Simulation summary

| crystal | space group | case | functional | remark | result | lab value |
|---|---|---|---|---|---|---|
| Ga2AlAs3 | Imm2 | on the lattice of Ga2AlP3 | PBE | without LO-TO splitting | highest phonon wavenumber at q = 0 (without LO–TO splitting) 402 cm⁻¹ | - |
| Ni6InBi | Pmm2 | - | LDA | doubtful | average DOS within approximately ±0.2 eV of the Fermi level 0.720 states/eV per atom | - |
| fluorite-type NiSi2 | - | - | PBEsol | - | average DOS within approximately ±0.2 eV of the Fermi level 0.294 states/eV per atom; average v_F 6.709 10⁵ m/s | - |
| rhombohedral O3 Sc1 Y1 | R3c, no. 161 | lattice fixed to that of YLuO3 | PBEsol | without LO-TO splitting | highest phonon wavenumber at q = 0 (without LO–TO splitting) 560 cm⁻¹ | - |
| trigonal C1 N2 Nb6 | P-3m1, no. 164 | -1% (0001) biaxial strain | PBEsol | doubtful: the average over energy may be far from the value at the Fermi level itself, and can even change the other way | average DOS within approximately ±0.2 eV of the Fermi level 0.415 states/eV per atom | - |
| GeSiO4 | C2 | at 6 GPa | PBE | doubtful | hole effective mass (harmonic mean over directions) 3.422 m₀ | - |
| orthorhombic Mn1 Rb2 Se2 | Ibam, no. 72 | applied [010]–[100] shear of +3.6% | LDA | - | largest local spin magnetic moment μ_spin 4.624 μ_B | - |
| orthorhombic ordered Sn0.5Ge0.5S | Pmc2_1, no. 26 | - | HSE06@PBE | - | computed lowest direct bandgap 1.588 eV | - |
| trigonal Cs1 O8 P2 Sb1 | P-3, no. 147 | -0.8% strain applied along the [0001] axis | PBEsol | - | volume 15.6 Å³/atom | unstrained Cs1 O8 P2 Sb1 (P-3): volume = 15.50 Å³/atom (293 K, diffraction) |
| Pb2ZrNbO6 | R3m | - | MACE-MPA-0 (machine-learned potential) | - | K_0 113 GPa | - |
| hexagonal Al1 O6 Sc1 Y2 | P-6m2, no. 187 | pressurized to 3 GPa | MS2 | - | volume 12.4 Å³/atom | - |
| monoclinic Bi1 Ge2 Sb1 Te5 | Cm, no. 8 | -1.5% (001) biaxial strain | PET-MAD-S 1.6 (machine-learned potential) | - | volume 32.0 Å³/atom | - |
| orthorhombic ordered Sc0.75Ga0.25N | Pmmm, no. 47 | - | PBEsol | - | Debye temperature derived from elastic moduli 793.4 K | - |
| trigonal Hf1 S1 Se3 Sn1 | P3m1, no. 156 | +1% (0001) biaxial strain | PBE0 | - | computed lowest direct bandgap 2.699 eV | - |
| siderite (FeCO3) | R-3c, no. 167 | - | PBEsol | - | unit-cell edge length a 4.679 angstrom; lattice constant c 14.87 angstrom; ρ_calc 4.093 g cm⁻³; mean NN distance 1.459 angstrom; shortest Fe nearest-neighbour distance 2.110 angstrom; distance from Fe to its farthest first-shell neighbor 2.110 angstrom | a = 4.689, c = 15.373 Å (siderite, calcite type), density = 3.96 g/cm³ (siderite, specific gravity) |
| monoclinic Mg1 O6 V2 | C2/m, no. 12 | pressurized to 8 GPa | PET-MAD-S 1.6 (machine-learned potential) | - | volume 10.3 Å³/atom | Mg1 O6 V2 (C2/m) at ambient pressure: volume = 11.28 Å³/atom (diffraction) |
| osbornite (TiN) | - | - | PBEsol | - | average DOS within approximately ±0.2 eV of the Fermi level 0.405 states/eV per atom; average v_F 7.285 10⁵ m/s; Hill-averaged shear modulus G_H 198.8 GPa; polycrystalline Young's modulus (Hill) 489.7 GPa; elastic constant C11 644.5 GPa; elastic constant C12 134.2 GPa | shear modulus = 192 GPa (cubic), Young's modulus = 440 GPa, C11 = 625 GPa (cubic), C12 = 165 GPa (cubic) |
| HfSi2O6 | C222 | -2.4% biaxial strain in the (100) plane | PBEsol | - | volume 16.5 Å³/atom | - |
| Zn2Ga3AlO8 | R-3m | - | PBEsol | - | hole effective mass (harmonic mean over directions) 1.971 m₀ | - |
| Mg2SnSe6O | - | sheet | PBE | - | enthalpy of formation -0.52 eV per atom | - |
| orthorhombic ordered In0.8Ga0.2Sb | Imm2, no. 44 | applied [010]–[100] shear of +3.6% | r2SCAN | - | computed electronic band gap 0.00 eV | unstrained In0.8Ga0.2Sb (alloy, F-43m): band gap = 0.23 eV (polycrystal, 300 K, electrical and optical) |
| orthorhombic Al1 Co2 Ir1 | Immm, no. 71 | - | PET-OMat-S (machine-learned potential) | - | volume 12.6 Å³/atom | - |
| B2 MgAg | Pm-3m | - | PBE | - | average DOS within approximately ±0.2 eV of the Fermi level 0.288 states/eV per atom; orientationally averaged unscreened plasma frequency 8.395 eV; direction-averaged ρλ 9.306 10⁻¹⁶ Ω m² | - |
| zinc-blende ZnS | F-43m, no. 216 | +1% strain applied along the [111] axis | HSE06@PBE | - | computed electronic band gap 3.35 eV | unstrained ZnS (sphalerite, F-43m): band gap = 3.6 eV (at Γ) |
| Br2 Cd1 | - | 2D sheet | PBEsol | - | CBM effective mass 0.46 m₀ | - |
| hexagonal TaB2 | - | - | r2SCAN | - | lowest zone-center optical phonon frequency (negative if imaginary) 404.5 cm⁻¹ | - |
| Al2PAs | R3m | +2.4% biaxial strain in the (0001) plane | PBE+D3(BJ) | - | strain-induced change in total energy 13.22 meV atom⁻¹; mean biaxial stress (tension positive) 3.954 GPa | - |
| orthorhombic Hf1 Re1 V1 | Imma, no. 74 | - | PBE | doubtful: it includes the strain energy of another functional's geometry | enthalpy of formation -0.39 eV per atom | - |
| trigonal S1 Se1 Sn1 | P-3m1, no. 164 | lattice fixed to that of MoSSe | r2SCAN+SOC | - | DOS at E_F 0.464 states/eV per atom | - |
| HfPtS4 | P2/m | - | PET-OMAD-S+D3(BJ) (machine-learned potential) | - | volume 18.4 Å³/atom | - |
| tetragonal ordered AlP0.5Sb0.5 | P4/mmm, no. 123 | pressurized to 6 GPa | optB88-vdW | - | average DOS within approximately ±0.2 eV of the Fermi level 0.507 states/eV per atom | - |
| LaPd2 | P6/mmm | +1% biaxial strain in the (0001) plane | PBEsol | - | out-of-plane strain ε_⊥ for the (0001) orientation -1.589 % | - |